When monoclinic ordered AgGaS₀.₅Se₁.₅ [C2, #5] is calculated with PBEsol, the V/N is 23 Å³/atom.
When hexagonal NbPt₃ [P6₃/mmc, #194] is calculated with SCAN, the V/N is 15 Å³/atom. As measured, NbPt3 (P21/m) has a volume of 15.35 Å³/atom (diffraction).
We ran HSE06 on Pt2B [P63/mmc] and found that its V/N is 13 Å³/atom.
We ran r2SCAN on AlB2-type vanadium diboride [P6/mmm, #191] (uniaxial strain ∥ [0001]: +1.5%) and found that its V/N is 8 Å³/atom. In the lab, unstrained VB2 (P6/mmm) shows a volume of 7.93 Å³/atom (295 K, diffraction).